* SnCu, film, in (10-10) orientation,, with a thickness of about 7 Å: PBE work function φ 4.20 eV
* Co2NiSi6(100) (Immm), thickness t = 7.6 Å: PBE work function φ 4.99 eV
* NbC, film, in (110) orientation,, ~13 Å thick, outermost Nb replaced by Ti: PBE work function φ 3.59 eV
* Cu2TlS2(101) (I4/mmm), thickness t = 7.1 Å: WC work function φ 5.29 eV
* MoTe2 (P21/m), sheet, 2 layers: LDA work function φ 4.70 eV [lab value: MoTe2 (1T' (monoclinic), P21/m): work function = 4.5 eV (film, UPS)]
* InGaSb2(010) (Cm), thickness t = 8.6 Å: PBEsol work function φ 4.36 eV
* Au, (111) film, about 7 Å thick, with Pt for the outermost Au: revPBE (remark: doubtful) work function φ 5.78 eV
* In(001) (Cmce), thickness t = 12.6 Å: SCAN work function φ 4.11 eV [lab value: In (I4/mmm): work function = 4.12 eV]
* fluorite-type NiSi2(111), thickness t = 12.4 Å: r2SCAN work function φ 4.62 eV [lab value: NiSi2 (Fm-3m): work function = 5.03 eV]
* MnFe2Co(110) (P4mm), thickness t = 3.9 Å: PBEsol work function φ 4.67 eV
* ZnPbNP(11-20) (P3m1), thickness t = 7.5 Å: rVV10 work function φ 5.13 eV
* NiCuAl (Imm2), (010) surface, 9.8 Å film: PBEsol work function φ 4.60 eV
* AuIn4(110) (Ccce), thickness t = 5.6 Å: WC work function φ 4.19 eV
* TaMoCN(11-20) (P-6m2), thickness t = 5.4 Å: r2SCAN work function φ 3.95 eV
* ZrSnSe4 (P2/m), isolated sheet, 2 ML: LDA work function φ 6.07 eV
* LuTlPI, S_I in a sheet, S doping level: 25%: WC (remark: doubtful) work function φ 5.28 eV
* SnHfGe2(11-20) (R3m), thickness t = 6.5 Å: PBE (remark: doubtful: the cells may differ in a second way, such as a distortion that only some of them made, so their differences needn't come from the stated change) work function φ 4.24 eV
* C49 HfSi2(001) (Cmcm), thickness t = 7.3 Å: PW91 work function φ 4.15 eV [lab value: HfSi2 (Cmcm): work function = 4.51 eV (298 K)]
* orthorhombic Cu2GeSe3(010), thickness t = 5.9 Å: r²SCAN+rVV10 work function φ 5.02 eV
* ScTaGe4(110) (F222), thickness t = 8.9 Å: RPBE work function φ 3.52 eV
* WC-type NbN (P-6m2), (11-20) surface, 8.9 Å film: PBE work function φ 4.07 eV [lab value: NbN (phase not stated): work function = 3.92 eV]
* Hf2TiCN2 (P-3m1), (10-10) surface, 5.5 Å film: PBE work function φ 3.67 eV
* eta-AuSn4(001) (Ccce), thickness t = 6.7 Å: rev-vdW-DF2 work function φ 4.11 eV
* MoIr(11-20) (P-6m2), thickness t = 8.3 Å: SCAN work function φ 4.55 eV
* BaSi2, (11-20) film, about 10 Å thick: PBE work function φ 3.13 eV
* TaVC2(110) (P4/mmm), thickness t = 6.5 Å: PBEsol work function φ 3.73 eV
* TiSTe, isolated sheet, +3% in-plane biaxial strain: r²SCAN+D3(BJ)-ATM (remark: doubtful) work function φ 4.97 eV
* YTaC2(10-10) (R-3m), thickness t = 4.7 Å: r2SCAN work function φ 3.98 eV
* B20 RuGe(001) (P213), thickness t = 9.7 Å: r2SCAN work function φ 4.61 eV
* PtNiSi2(010) (Pmc21), thickness t = 11.7 Å: PBE work function φ 4.69 eV
* L12 PdAu3(111) (Pm-3m), thickness t = 9.5 Å: vdW-DF2 work function φ 5.42 eV
* MnPtAs(110) (F-43m), thickness t = 6.3 Å: PBE work function φ 4.59 eV